Computed values

With DFT-PBEsol, we obtain for AlB2-type lutetium diboride a volumetric mass density of 10.02 g/cm³, an average nearest-neighbor distance of 2.103 Å, a lattice parameter a of 3.212 Å, a c lattice constant of 3.647 Å and a ⟨d⟩ from the Lu site to its 12 NNs of 2.601 Å. Measurements on it find a density of 9.76 g/cm³ (hexagonal) and a = 3.244 Å (AlB2 type).
Calculations on Cu4IBr3 in P-43m with DFT-PBEsol (remark: doubtful) yield a static dielectric constant ε_0 of 9.
Calculations on PdMoSi2 in P4/mmm with DFT-PBEsol yield a mean atomic volume of 14 Å3/atom.
Calculations on NbTi2CN2 in P3m1 with DFT-PBEsol yield a lowest zone-centre optic mode frequency (negative when imaginary) of 160.2 cm⁻¹, a phonon-limited in-plane resistivity ρ_ab at 300 K of 24.46 μΩ·cm, a c-axis electron-phonon resistivity at 300 K of 21.88 μΩ·cm, a λ_e-ph of 0.749 and a mean free path of electrons at 300 K of 3.692 nm.
With PW91, we obtain for omeiite (OsAs2) in Pnnm a mean atomic volume of 17 Å3/atom. As measured, it has a volume of 16.82 Å³/atom (diffraction).
Calculations on PdLi2O2 in Immm (ε_[010] = -0.75%, uniaxial) with DFT-PBE (remark: doubtful) yield a directionally averaged hole effective mass (harmonic mean) of 2.401 m0.
With DFT-PBEsol, we obtain for layered RhLiO2 (under biaxial strain of -3% in the (0001) plane, other dimensions fixed) a computed energy gap of 1.4 eV.
Calculations on Co6MoNb in P-6m2 with DFT-PBEsol yield a bulk resistivity at room temperature of 15 μΩ·cm.
With MACE-MPA-0+D3(BJ) (machine-learned potential), we obtain for 2H-tin disulfide (under biaxial strain of +1.5% in the (0001) plane, other dimensions fixed) an elastic strain energy of 5.664 meV atom⁻¹ and an average in-plane stress (tensile positive) of 2.606 GPa.
Calculations on rock salt titanium carbide with PET-MAD-S 1.6 (machine-learned potential) yield a bulk modulus K of 247 GPa. In the lab, it shows a bulk modulus of 254 GPa.
Calculations on Na in P63/mmc with DFT-PBEsol yield a C33 of 17.99 GPa, a C44 of 2.72 GPa, a ν_H of 0.295, a longitudinal sound speed in the polycrystalline material of 3.634 km/s, a S-wave velocity of the polycrystalline material of 1.958 km/s and a Debye temperature derived from elastic moduli of 198.2 K. In experiments on Na (P63/mmc), the Debye temperature is 159 K (hcp, calorimetric). In experiments on Na (Im-3m), the longitudinal speed of sound is 3310 m/s, or 3.31 km/s (293 K) and the transverse speed of sound is 1.7 km/s (293 K). In experiments on Na (bcc, Im-3m), the Poisson's ratio is 0.32 (polycrystal, derived from measured elastic moduli).
With HSE06@PBE, we obtain for BAl2P3 in Imm2 a computed energy gap of 1.6 eV.